First-principles data

crystal	symmetry	theory	mean atomic volume [Å³/atom]	experiment
Ba2In2O5 (barium indate)	I4_122, #98	DFT (r2SCAN)	16.7	Ba2In2O5 (Ima2): volume = 16.97 Å³/atom (diffraction)